DFT results

Task: estimate the PBEsol result for chalcopyrite MgSiN2 [I-42d] (+3% uniaxial strain along [110]).
Answer: cell volume per atom 10.7 Å³ per atom

Task: estimate the LDA result for BeZnS2 [R3m] (under biaxial strain of +3% in the (0001) plane, other dimensions fixed).
Answer: direction-averaged hole mass mh (harmonic mean) 0.473 mₑ

Q: What does r2SCAN give for Mg6S2Se3Te [P3m1]?
A: The density is 3.051 g/cc, the ⟨dNN⟩ is 2.529 Å, the unit-cell edge length a is 4.196 Å, the c-axis length is 20.50 Å and the ⟨dNN⟩ (Mg site, 4-fold coordination) is 2.571 Å.

Q: What does PET-OMat-S (machine-learned potential) give for HgZnTe2 [P-4m2] (+3% biaxial strain in the (110) plane)?
A: The cell volume per atom is 33.8 Å³ per atom.

Q: What does PBE give for TaSbSe5 [I4mm]?
A: The average DOS within approximately ±0.2 eV of the Fermi level is 0.435 states/eV per atom.

Task: estimate the MACE-MPA-0+D3(BJ) (machine-learned potential) result for Ca2ZrTiO6 [Pmm2].
Answer: formation enthalpy -3.33 eV atom⁻¹

In experiments on ZrO2 (monoclinic, P21/c) at ambient pressure, the smallest direct gap is 5.3 eV (electron energy loss spectroscopy).
Task: estimate the PBE0 result for c-zirconium(IV) oxide (at p = 6 GPa).
Answer: calculated direct band gap 6.304 eV

Q: What does PET-OMAD-S (machine-learned potential) give for Sn3Ge7 [R3m]?
A: The c44 is 24.74 GPa, the Hill-averaged Poisson ratio is 0.278, the theoretical Vickers hardness (Hv, empirical model) is 4.176 GPa, the polycrystalline longitudinal elastic wave velocity vl is 4.054 km/s, the aggregate shear-wave velocity VS is 2.250 km/s and the Debye characteristic temperature from elastic data is 250.9 K.

Task: estimate the r2SCAN result for HfVO4 [P21] (remark: doubtful: the gap is so narrow that the bands may be inverted).
Answer: direction-averaged hole mass mh (harmonic mean) 1.618 mₑ

Task: estimate the PET-MAD-S 1.6 (machine-learned potential) result for PbSi3 [P3m1].
Answer: cell volume per atom 24.9 Å³ per atom

Task: estimate the r2SCAN result for InGaNSb [Pmm2].
Answer: formation enthalpy 0.03 eV atom⁻¹

Q: What does HSE06@PBE give for TaNbO5 [P2_1/m] ((001)-plane biaxial strain: -1.5%)?
A: The calculated direct band gap is 4.006 eV.

Q: What does r2SCAN give for MgCdZn2Si2O8 [C2]?
A: The calculated energy band gap is 3.19 eV.

Q: What does PBE+D3(BJ) give for LaTeCl [P6_3mc] (remark: doubtful)?
A: The cell volume per atom is 32.7 Å³ per atom.

Task: estimate the PBEsol result for a nanosheet of In4Ga2Se5S (+1.5% in-plane biaxial strain) (remark: doubtful).
Answer: conduction band minimum below the vacuum level 4.47 eV

Q: What does LDA give for RhAgCd2 [Fm-3m] (remark: without LO-TO splitting)?
A: The highest Γ-point phonon frequency is 180 1/cm.

Task: estimate the PET-MAD-S 1.6 (machine-learned potential) result for Pb2CGe [R3m] (remark: without LO-TO splitting).
Answer: highest Γ-point phonon frequency 450 1/cm

Task: estimate the PBE0@PBE result for Li4Cl3Br [C2/m].
Answer: calculated energy band gap 7.61 eV

Task: estimate the PBEsol result for GeSiO2S2 [C2] ([010]–[100] shear strain: +2.25%).
Answer: E_strained − E_unstrained 0.950 meV atom⁻¹ and stress in shear 0.757 GPa

Q: What does CHGNet 0.3.0+D3(BJ) (machine-learned potential) give for TiSn2S6 [P-3m1] ((0001)-plane biaxial strain: -0.8%)?
A: The E_strained − E_unstrained is 0.929 meV atom⁻¹ and the mean in-plane stress σ∥ (positive = tensile) is -0.946 GPa.

Q: What does AM05 give for a sheet of GaGe2SbS5 (on the lattice of ScGe2SbS5) (remark: doubtful)?
A: The VBM depth below vacuum is 5.34 eV.

Task: estimate the PBE result for Sn2AsBr [Amm2] (remark: doubtful).
Answer: average DOS within approximately ±0.2 eV of the Fermi level 0.118 states/eV per atom

Task: estimate the MACE-MPA-0 (machine-learned potential) result for Na2OsBr6 [Fm-3m].
Answer: formation enthalpy -0.87 eV atom⁻¹

Q: What does GFN1-xTB (tight binding) give for Co3Ni2Si10 [I4/mmm] ((110)-plane biaxial strain: -2.4%)?
A: The E_strained − E_unstrained is 3.583 meV atom⁻¹ and the mean in-plane stress σ∥ (positive = tensile) is -2.011 GPa.

Task: estimate the PBEsol result for PtCu4 [R-3m] (under biaxial strain of +1.5% in the (0001) plane, other dimensions fixed).
Answer: average DOS within approximately ±0.2 eV of the Fermi level 0.344 states/eV per atom, E_strained − E_unstrained 7.152 meV atom⁻¹ and mean in-plane stress σ∥ (positive = tensile) 6.271 GPa

Task: estimate the LDA result for Sc2InN3 [P-3m1].
Answer: lowest zone-centre optic mode frequency (negative when imaginary) 123.3 1/cm and orientationally averaged electronic relative permittivity εr,∞ 9.502

Q: What does rev-vdW-DF2 give for CdCl2-type cobaltous chloride ((0001)-plane biaxial strain: -1.5%) (remark: without LO-TO splitting)?
A: The highest Γ-point phonon frequency is 260 1/cm.

Q: What does HSE06 give for CdZnSeTe [P3m1] (+3% biaxial strain in the (10-10) plane, other dimensions held)?
A: The calculated direct band gap is 1.251 eV.

Q: What does revTPSS give for MgPb2S2Se [P3m1] (remark: doubtful: it includes the strain energy of another functional's geometry)?
A: The formation enthalpy is -0.64 eV atom⁻¹.

Task: estimate the LDA (VWN) result for hcp palladium [P6_3/mmc] (initial structure: hcp) (remark: doubtful: it includes the strain energy of another functional's geometry).
Answer: energy relative to fcc 35.57 meV atom⁻¹

Task: estimate the rev-vdW-DF2 result for NiAl2 [P-3m1] (uniaxially strained by -2.4% along [0001], zero transverse strain) (remark: doubtful).
Answer: mean Fermi velocity ⟨vF⟩ 5.904 10⁵ m/s

Task: estimate the PET-MAD-S 1.6 (machine-learned potential) result for CuBiTe2 [R3m].
Answer: cell volume per atom 33.1 Å³ per atom